With revPBE, we obtain for β-silicon nitride (+3.6% uniaxial strain along [1-100]) a mean electronic relative permittivity of 4.297 and a long-wavelength refractive index (mean over directions) of 2.073. Experimentally, unstrained Si3N4 (P63/m) has an electronic permittivity of 4. Experimentally, unstrained Si3N4 (β, P63/m) has a refractive index of 2.05 (at 589 nm, least principal value). Calculations on MgCd₄S₃Se₂ (#8) with SevenNet-0 (machine-learned potential) yield a bulk modulus of 64 GPa. Calculations on Ga₃Al₃N₄P₂ (#8) (-2.4% biaxial strain in the (001) plane) with DFT (PBEsol) yield a density of states within about 0.4 eV of the Fermi level of 0.045 states/eV per atom, an energy relative to the unstrained cell of 11.82 meV/atom and a mean in-plane stress, positive in tension of -5.852 GPa. With PET-MAD-S 1.6 (machine-learned potential), we obtain for B₂NP (#160) (+1% biaxial strain in the (0001) plane) an energy relative to the unstrained cell of 2.667 meV/atom and a mean in-plane stress, positive in tension of 4.776 GPa. Calculations on Rb₃BrI₂ (#123) with PET-OMAD-S (machine-learned potential) yield a formation energy of -1.7 eV/atom. With LDA (VWN), we obtain for Cd₂SSe (#115) a calculated smallest direct gap of 0.489 eV. With HSE06@PBE, we obtain for antimony sulfoiodide (#62) (+1.5% shear strain between [010] and [100]) a calculated smallest direct gap of 2.322 eV. In the lab, unstrained SbSI (paraelectric, Pnma) shows a smallest direct gap of 1.88 eV (along c, 298 K, E parallel to c, absorption edge). With DFT (PBE), we obtain for RuNi₃GeSi₃ (#6) a volume of 13 Å³/atom. Calculations on titanium tantalum carbide (TiTaC₂) (#59) (+0.8% uniaxial strain along [100]) with r2SCAN meta-GGA yield a density of states within about 0.2 eV of the Fermi level of 0.285 states/eV per atom, an energy relative to the unstrained cell of 1.156 meV/atom and a uniaxial stress, positive in tension of 4.247 GPa. With DFT (PBEsol), we obtain for B2 CuZn (-1.2% biaxial strain in the (110) plane) a density of states within about 0.2 eV of the Fermi level of 0.241 states/eV per atom, a mean Fermi velocity of 12.98 10⁵ m/s, an energy relative to the unstrained cell of 2.654 meV/atom and a mean in-plane stress, positive in tension of -3.106 GPa. With revPBE, we obtain for intermetallic TiNbGa₂ (#47) (-2.25% biaxial strain in the (001) plane) a calculated band gap of 0.0 eV. Calculations on intermetallic NiAg₃ (#123) (-1.5% uniaxial strain along [110]) with MACE-MPA-0 (machine-learned potential) (remark: without LO-TO splitting) yield a highest zone-center phonon of 179 cm-1.